| compound | symmetry | method | volume [Å³/atom] | experiment |
|---|---|---|---|---|
| monoclinic ordered Ag$_{2}$HfS$_{2}$Te$_{0.5}$Se$_{0.5}$ | No. 8 | DFT-PBEsol | 23 | - |
| tetragonal UGeO$_{4}$ | No. 88 | DFT (r2SCAN) | 12 | volume = 12.09 Å³/atom (diffraction) |
| tetragonal Cs$_{2}$PbCl$_{2}$Br$_{2}$ | No. 139 | BEEF-vdW | 44 | - |
| tetragonal ordered K$_{0.5}$Na$_{0.5}$TaO$_{3}$ | No. 123 | hybrid DFT (HSE06) | 12 | - |
| 4H-AgI | P63mc | PET-OMat-S+D3(BJ) (machine-learned potential) | 31 | AgI (P6mm): volume = 34.45 Å³/atom (diffraction) |
| tetragonal Cd$_{2}$HgSSe$_{2}$ | No. 119 | PBEsol+D3 | 27 | - |
| monoclinic SrPb$_{3}$Ge$_{2}$Se$_{8}$ | No. 5 | DFT-PBEsol | 27 | - |
| cubic K$_{2}$YO$_{6}$I | No. 225 | hybrid DFT (HSE06) | 14 | - |